the study of adsorption in HSE06 (starting from r2SCAN's structures) run on orthorhombic BeAlVO₄ (100) (Pnma, No. 62) finished: NH₃ adsorption energy (HSE06) = -1.20 eV
the study of a defect (r2SCAN, against HSE06's band edges) run on orthorhombic Rb₂CuSb (Cmcm, No. 63), Hᵢ finished: E_f(defect) at EF = (EV + EC)/2 for the most favorable chemical potentials = 1.26 eV, ΔE_form(H_i, q = +1) at the VBM = 0.62 eV
r²SCAN run on hexagonal Tm₆RuTe₂ (P6̄2m, No. 189) (remark: 4f moments left out) finished: magnetic moment = 0.00 μB per atom
r2SCAN+rVV10 run on rhombohedral Cs₂InBi₃ (R3m, No. 160) finished: atomic volume = 37.2 Å³ per atom
r2SCAN+rVV10 run on Sr4Al2Sb2Te3 (P63/mmc) finished: calculated band-gap energy = 0.77 eV
r2SCAN+rVV10 run on monoclinic Sc₅Te₈ (100) (C2/m, No. 12) finished: specific surface energy = 0.59 J m-2
HSE run on tetragonal Nb₂O₅ (I4̄, No. 82) finished: magnetic moment = 0.00 μB per atom
r2SCAN+rVV10 run on rhombohedral Na₂Sr₂HgPo₂Te (R3̄m, No. 166) finished: atomic volume = 33.3 Å³ per atom
HSE run on Ge15Si2 (F-43m) finished: enthalpy of formation = 0.04 eV per atom
r²SCAN run on trigonal Ba₄Ir₂O₉ (P321, No. 150) finished: crystal density = 7.15 g/cm3
r²SCAN run on rhombohedral TiNb₂B₆ (R3̄m, No. 166) finished: modulus of elasticity in shear = 240 GPa, Young's modulus (Y) = 563 GPa
HSE run on orthorhombic RbAlTaO₃F₃ (Ima2, No. 46) finished: calculated band-gap energy = 6.54 eV
r²SCAN run on monoclinic K₂SrCu₂Ge₂Se₆ (C2, No. 5) finished: enthalpy of formation = -0.91 eV per atom
HSE run on tetragonal CsAl₇O₂N₆ (I4̄m2, No. 119) finished: calculated band-gap energy = 3.85 eV
r²SCAN run on orthorhombic Zr₃Zn₂Si₃ (Pmma, No. 51) finished: calculated band-gap energy = 0.00 eV
HSE run on tetragonal CaSiN₂ (I4̄2d, No. 122) finished: calculated lowest direct bandgap = 5.64 eV [observed: CaSiN2 (orthorhombic, Pbca): optical gap 4.16 eV (approximate value, diffuse reflection spectrum)]
a Pourbaix diagram (r2SCAN, with tabulated energies of ions and oxides) run on CaTi2O5 (Pnma), pH: 7 finished: Pourbaix decomposition energy at pH 7 and 1.23 V = 0.10 eV per atom, dissolved plus gaseous atom fraction on an O- and H-free basis (pH = 7, E = 1.23 V) = 33 %, Pilling–Bedworth ratio for the O-containing solids formed at pH 7 and 1.23 V = 0.6
r²SCAN run on triclinic Zn₁₃TiO₁₄ (P1, No. 1) finished: bulk modulus = 141 GPa
r²SCAN run on CaSnAs2 (I-42d) finished: enthalpy of formation = -0.61 eV per atom
r²SCAN run on Na2S2O7 (P-1) finished: EST(h⁺) = 1.17 eV, depth of the hole polaron level = 2.79 eV, STH level depth on oxygen = 2.79 eV
r²SCAN run on BaRuO3 (P63/mmc) finished: atomic volume = 14.0 Å³ per atom [observed: BaRuO3 (R-3m): volume 13.78 Å³/atom (diffraction)]
r2SCAN+U+rVV10 run on monoclinic Cs₂La₂Ti₃O₁₀ (C2/c, No. 15) finished: enthalpy of formation = -3.33 eV per atom
GGA-PBEsol run on hexagonal VCrP (P6̄2m, No. 189) finished: modulus of elasticity in shear = 128 GPa, Young's modulus (Y) = 328 GPa
r2SCAN+rVV10 run on Sc2TeSe2 (Imm2) finished: enthalpy of formation = -1.73 eV per atom